DFT results

Calculations on HgSeTeZn (Pmm2, orthorhombic) with GGA-PBE (remark: without LO-TO splitting) yield a highest phonon wavenumber at q = 0 (without LO–TO splitting) of 171 cm-1.

Calculations on rutile-type F2Pd with GGA-PBEsol (remark: without LO-TO splitting) yield a highest phonon wavenumber at q = 0 (without LO–TO splitting) of 391 cm-1.

Calculations on BN (Fmm2, orthorhombic) (under uniaxial strain of +2% in the [010] direction, other dimensions fixed) with rev-vdW-DF2 (remark: without LO-TO splitting) yield a highest phonon wavenumber at q = 0 (without LO–TO splitting) of 1342 cm-1. Experiment gives unstrained BN (hexagonal, AA' stacking, P63/mmc) a highest zone-centre phonon of 1366 cm⁻¹ (Raman spectroscopy).

With GGA-PBE, we obtain for CdMg (Fd-3m, cubic) (same cell size and shape as LiCd) (remark: without LO-TO splitting) a highest phonon wavenumber at q = 0 (without LO–TO splitting) of 293 cm-1.

Calculations on IrLi2MoO6 (R3, rhombohedral) with PET-OMat-S (machine-learned potential) (remark: without LO-TO splitting) yield a highest phonon wavenumber at q = 0 (without LO–TO splitting) of 789 cm-1.

With GGA-PBEsol, we obtain for AgIn2Sr (P4/mmm, tetragonal) (remark: without LO-TO splitting) a highest phonon wavenumber at q = 0 (without LO–TO splitting) of 136 cm-1.

With MACE-MPA-0 (machine-learned potential), we obtain for Ti2PdZn (P4/mmm) (remark: without LO-TO splitting) a highest phonon wavenumber at q = 0 (without LO–TO splitting) of 211 cm-1.

Calculations on BrIn (Cmcm, orthorhombic) with GGA-PBEsol (remark: without LO-TO splitting) yield a highest phonon wavenumber at q = 0 (without LO–TO splitting) of 100 cm-1.

Calculations on BrCl2K3 (I4/mmm, tetragonal) (ε_[110] = +3%, uniaxial) with PBE+D3(BJ) (remark: without LO-TO splitting) yield a highest phonon wavenumber at q = 0 (without LO–TO splitting) of 155 cm-1.

Calculations on AlIn5P6 (P3m1, trigonal) with GFN1-xTB (tight binding) (remark: without LO-TO splitting) yield a highest phonon wavenumber at q = 0 (without LO–TO splitting) of 374 cm-1.

Calculations on S4SnTi (I-4, tetragonal) (ε_[001] = +1.5%, uniaxial) with DFT-LDA (remark: without LO-TO splitting) yield a highest phonon wavenumber at q = 0 (without LO–TO splitting) of 429 cm-1.

With MACE-MPA-0 (machine-learned potential), we obtain for inverse perovskite Ca3OPb (under uniaxial strain of +2% in the [110] direction, other dimensions fixed) (remark: without LO-TO splitting) a highest phonon wavenumber at q = 0 (without LO–TO splitting) of 251 cm-1.

With PET-OMat-S (machine-learned potential), we obtain for BrClCr2Na6O8 (P4mm, tetragonal) (remark: without LO-TO splitting) a highest phonon wavenumber at q = 0 (without LO–TO splitting) of 891 cm-1.

Calculations on Mn2Ni4InSb (R-3m) with PET-OMat-S (machine-learned potential) (remark: without LO-TO splitting) yield a highest phonon wavenumber at q = 0 (without LO–TO splitting) of 213 cm-1.

Calculations on Sb2Se2Te (R3m, rhombohedral) (+3% biaxial strain parallel to (0001), zero out-of-plane strain) with PBE+D3(BJ) (remark: without LO-TO splitting) yield a highest phonon wavenumber at q = 0 (without LO–TO splitting) of 179 cm-1.

Calculations on hcp Nb (P6_3/mmc, hexagonal) with PET-OMAD-S (machine-learned potential) (remark: without LO-TO splitting) yield a highest phonon wavenumber at q = 0 (without LO–TO splitting) of 202 cm-1.

Calculations on CoSe (P6_3/mmc, hexagonal) (at 1.5 gigapascals) with PET-OMat-S (machine-learned potential) (remark: without LO-TO splitting) yield a highest phonon wavenumber at q = 0 (without LO–TO splitting) of 230 cm-1.

Calculations on 3C-CSi with PW91 (remark: without LO-TO splitting) yield a highest phonon wavenumber at q = 0 (without LO–TO splitting) of 774 cm-1. Measurements on it find a highest zone-centre phonon of 797.5 cm⁻¹ (3C (zinc blende), 292 K, FTIR reflectance).

With PET-OMat-S (machine-learned potential), we obtain for AlGaN2 (Pmc2_1, orthorhombic) (remark: without LO-TO splitting) a highest phonon wavenumber at q = 0 (without LO–TO splitting) of 701 cm-1.

Calculations on BrCl2CsPb perovskite (P4/mmm, tetragonal) (under uniaxial strain of -3% in the [100] direction, other dimensions fixed) with GGA-PBEsol (remark: without LO-TO splitting) yield a highest phonon wavenumber at q = 0 (without LO–TO splitting) of 178 cm-1.

With GFN1-xTB (tight binding), we obtain for SiGe (R-3m) (+3% uniaxial strain along [11-20], other dimensions held) (remark: without LO-TO splitting) a highest phonon wavenumber at q = 0 (without LO–TO splitting) of 409 cm-1. In experiments on Si0.5Ge0.5 (diamond-type random alloy, Fd-3m), the highest zone-centre phonon is 490 cm⁻¹ (film, 300 K, Raman scattering).

With GGA-PBE, we obtain for AlAs3In2 (I-4m2, tetragonal) (ε_biax = -2.4% in the (110) plane) (remark: without LO-TO splitting) a highest phonon wavenumber at q = 0 (without LO–TO splitting) of 337 cm-1.

With GGA-PBEsol, we obtain for CdSe2Zn (P3m1, trigonal) (remark: without LO-TO splitting) a highest phonon wavenumber at q = 0 (without LO–TO splitting) of 210 cm-1.

Calculations on Ga2N6Sc3Y (Cm, monoclinic) with MACE-MPA-0 (machine-learned potential) (remark: without LO-TO splitting) yield a highest phonon wavenumber at q = 0 (without LO–TO splitting) of 611 cm-1.